PBEsol+U run on CsGdSeS (space group P2/m), 1 + 1 superlattice finished: net moment = 1.75 μB per atom
TM run on MnFe2Si (space group P4/mmm) finished: net moment = 1.38 μB per atom [measured: MnFe2Si (Fm-3m): saturation moment per atom = 0.625 μB (isothermal magnetization at 100 K)]
r2SCAN meta-GGA run on MnCoPtAl (space group F-43m) finished: net moment = 1.25 μB per atom
r2SCAN+SOC run on hexagonal IrFeRh6 (space group P-6m2), 1:1 superlattice finished: net moment = 0.62 μB per atom
r2SCAN meta-GGA run on tetragonal Co2DyBC (space group I4mm) finished: net moment = 0.97 μB per atom
DFT (PBEsol) run on tetragonal Ni2FeTa (space group P4/mmm) finished: net moment = 0.20 μB per atom
WC run on tetragonal ZnAuPtNi (space group P4/mmm), 1:1 superlattice finished: net moment = 0.05 μB per atom
HSE06 hybrid DFT run on NbWFe2Co8 (space group P-4m2), 1 + 1 superlattice finished: net moment = 1.60 μB per atom
HISS run on tetragonal ordered Mo0.5W0.5FePt2 (space group P4/mmm), 1:1 superlattice finished: net moment = 0.88 μB per atom
optPBE-vdW run on 1T-vanadium ditelluride (space group P-3m1) finished: net moment = 0.29 μB per atom
DFT (PBEsol) run on orthorhombic Co2MoCrTi4 (space group Pmma), 2:2 superlattice finished: net moment = 0.07 μB per atom
LC-ωPBE run on monoclinic ordered K0.5Rb0.5GdSeS (space group Pm), 2:2 superlattice finished: net moment = 1.75 μB per atom
SCAN+rVV10 run on MoPt3 (space group Pm-3m) finished: net moment = 0.52 μB per atom
DFT (PBEsol) run on monoclinic CoCr3NbTa (space group P2/m), 1:1 superlattice finished: net moment = 0.06 μB per atom
r2SCAN meta-GGA run on Fe6Al2N (space group P4/mmm) finished: net moment = 1.43 μB per atom
BEEF-vdW run on tetragonal Ga4Co3Mn (space group P4/mmm) finished: net moment = 0.31 μB per atom
HSE06 hybrid DFT run on DyAsO4 (space group I41/amd) finished: net moment = 0.83 μB per atom
MGGAC run on orthorhombic PtCo3Fe3Mn (space group Pmm2), 1:1 superlattice finished: net moment = 2.23 μB per atom
PBEsol+SOC run on tetragonal Ni2CoMn (space group P4/mmm) finished: net moment = 1.11 μB per atom
DFT (PBEsol) run on tetragonal Ni4Ir (space group I4/m) (remark: doubtful) finished: net moment = 0.25 μB per atom
DFT (PBEsol) run on HfTiFe4Al2 (space group P4/mmm), 1 + 1 superlattice finished: net moment = 0.23 μB per atom
r2SCAN meta-GGA run on Fe6SiGe (space group P-4m2), 2 + 2 superlattice finished: net moment = 1.95 μB per atom
EV93 run on trigonal ordered Hf0.5Ti0.5Br3 (space group P-31m) (remark: doubtful: the k-mesh, or the interpolation on it, may be too coarse) finished: net moment = 0.07 μB per atom
PBEsol+SOC run on hexagonal NiPtCo4 (space group P6/mmm) finished: net moment = 1.32 μB per atom